Task: estimate the r²SCAN+rVV10 result for Ag2InAlSe4 (I-4).
Answer: silver phonon band centre 73 cm^-1, indium phonon band centre 123 cm^-1, aluminum phonon band centre 309 cm^-1 and selenium phonon band centre 150 cm^-1

Q: What does r²SCAN+rVV10 give for HfPbTl₂S₄ (#15)?
A: The thallium phonon band centre is 45 cm^-1, the lead phonon band centre is 63 cm^-1, the hafnium phonon band centre is 105 cm^-1 and the sulfur phonon band centre is 212 cm^-1.

Task: estimate the r²SCAN+rVV10 result for MgZnTe2 (Pna21).
Answer: magnesium phonon band centre 230 cm^-1, zinc phonon band centre 135 cm^-1 and tellurium phonon band centre 104 cm^-1

Task: estimate the DFT-r2SCAN result for sodium calcium pyrophosphate (Na₂CaP₂O₇) (#2).
Answer: sodium phonon band centre 173 cm^-1, calcium phonon band centre 225 cm^-1, phosphorus phonon band centre 638 cm^-1 and oxygen phonon band centre 501 cm^-1

Task: estimate the r²SCAN+rVV10 result for MgCu₂SiTe₄ (#121).
Answer: copper phonon band centre 125 cm^-1, magnesium phonon band centre 225 cm^-1, silicon phonon band centre 313 cm^-1 and tellurium phonon band centre 113 cm^-1

Q: What does r²SCAN+rVV10 give for CuAsTe₃ (#36)?
A: The phonon band center is 108 cm^-1, the Debye temperature θD from the average phonon frequency is 208 K, the largest phonon DOS gap is 0 cm^-1, the zero-point energy (ZPE) is 20.2 meV atom⁻¹ and the isochoric specific heat capacity (298 K) is 0.233 J g⁻¹ K⁻¹.

Q: What does r²SCAN+U give for lithium hexafluoroferrate(III) (Li₃FeF₆) (#33)?
A: The lithium phonon band centre is 358 cm^-1, the iron phonon band centre is 279 cm^-1 and the fluorine phonon band centre is 289 cm^-1.

Q: What does r²SCAN+rVV10 give for Bi₃RbS₅ (#62)?
A: The rubidium phonon band centre is 64 cm^-1, the bismuth phonon band centre is 76 cm^-1 and the sulfur phonon band centre is 193 cm^-1.

Task: estimate the DFT-r2SCAN result for WCaBa₂N₄ (#70).
Answer: barium phonon band centre 90 cm^-1, calcium phonon band centre 225 cm^-1, tungsten phonon band centre 197 cm^-1 and nitrogen phonon band centre 439 cm^-1

Q: What does r²SCAN+U give for rubidium manganate (Rb₂MnO₄) (#62)?
A: The phonon band center is 304 cm^-1, the Debye temperature θD from the average phonon frequency is 582 K, the largest phonon DOS gap is 443 cm^-1, the zero-point energy (ZPE) is 56.4 meV atom⁻¹ and the isochoric specific heat capacity (298 K) is 0.482 J g⁻¹ K⁻¹.

Task: estimate the DFT-r2SCAN result for scheelite-type ZnCaF₄.
Answer: calcium phonon band centre 233 cm^-1, zinc phonon band centre 182 cm^-1 and fluorine phonon band centre 280 cm^-1

Q: What does DFT-r2SCAN give for α-strontium disilicide?
A: The phonon band center is 210 cm^-1, the Debye temperature θD from the average phonon frequency is 403 K, the largest phonon DOS gap is 0 cm^-1, the zero-point energy (ZPE) is 39.1 meV atom⁻¹ and the isochoric specific heat capacity (298 K) is 0.469 J g⁻¹ K⁻¹.
Experimentally, SrSi2 (P4332) has a Debye temperature of 380 K (polycrystal, from elastic constants, quoted from Hashimoto et al.).